DFT results

Experiment gives unstrained GaCuO2 (R-3m) a band gap of 2.55 eV (powder, optical absorption). Calculations on delafossite GaCuO<sub>2</sub> (R-3m) (+1.2% uniaxial deformation along [0001]) with HSEsol yield a calculated energy gap of 2.33 eV.
Calculations on RbO3Cl (R3m) with HSE06@PBE yield a calculated energy gap of 6.78 eV.